Within HSE12s, Co1 Fe4 Ni1 (P2/m) (remark: doubtful) is found to have a cell volume per atom of 12.5 Å3/atom.

Within DFT (r2SCAN), Hf1 O2 (Pca2₁) (biaxially strained by -1% in the (100) plane) is found to have a lowest optical-branch frequency at the BZ center (negative for an imaginary mode) of 126.7 cm-1, an average lattice thermal conductivity at room temperature of 12.94 W/(m K) and a direction-averaged lattice contribution to the thermal conductivity at room temperature with every element isotopically pure of 12.99 W/(m K). In the lab, unstrained Hf1 O2 (phase not stated) shows a thermal conductivity of 1.73 W/(m K) (ceramic).

Within MS0, Al3 As1 Sb2 (P3m1) (biaxially strained by -1.6% in the (0001) plane) is found to have a cell volume per atom of 26.8 Å3/atom.

Within r2SCAN+D3(BJ), As1 La2 Se1 (P4/mmm) is found to have a formation energy from the elements of -2.11 eV/atom.

Within vdW-DF-cx, Al1 As1 Ga1 N1 (Pmn2₁) is found to have a density of states N(E) averaged over approximately E_F ± 0.4 eV of 0.075 states/eV per atom.

Al1 As4 Ga2 In1 (I4̄) was studied in r2SCAN+D4+SOC, where its computed band gap E_g equals 1.08 eV.

Within hybrid DFT (HSE06), Pb2Sn2Se2STe (Cm) is found to have a minimum first-shell coordination distance d_min of Pb of 2.926 Å and a largest Pb–ligand distance in the first coordination shell of 3.334 Å.

Cd3 Ga1 In2 P3 Se3 (Cm) (at 3 GPa) was studied in DFT (r2SCAN), where its computed lowest direct band-gap energy E_dir equals 1.217 eV.

Within DFT (r2SCAN), N4 Ti1 V1 W2 (Amm2) is found to have an intrinsic resistivity at 300 K of 22.5 μΩ·cm.

Within DFT (r2SCAN), 2H-SiC (biaxially strained by +2.4% in the (112̄0) plane) (remark: without LO-TO splitting) is found to have a highest-frequency Γ mode without LO–TO splitting of 799 cm-1. In experiments on unstrained SiC (3-layer polytype, F-43m), the highest zone-centre phonon is 795 cm⁻¹ (Raman).

Within DFT (r2SCAN), Bi1 Ga4 N1 P2 (Pmm2) is found to have a formation energy from the elements of -0.13 eV/atom.

Within AM05, LaAuGa2 (R-3m) is found to have a computed band gap E_g of 0.00 eV.

zinc-blende Si₀.₅Ge₀.₅ (F4̄3m) (biaxially strained by +1% in the (111) plane) was studied in HSEsol, where its computed band gap E_g equals 0.99 eV. As measured, Si0.5Ge0.5 (alloy, amorphous) has an optical gap of 1.43 eV (film, hydrogenated a-Si,Ge:H, about 50 at.% Ge, magnetron sputtered, Tauc plot).

Within r2SCAN+D3(BJ), Hf1 S6 Sn2 (R3̄) is found to have a cell volume per atom of 23.1 Å3/atom.

Al3 Ga2 In1 N6 (P3m1) was studied in DFT (r2SCAN), where its formation energy from the elements equals -0.98 eV/atom.

Within DFT (r2SCAN), Ta2HfC3 (Immm) (on the lattice of Ta2TiC3) is found to have an electron-phonon coupling constant λ of 0.560 and a mean free path of electrons at room temperature of 7.105 nm.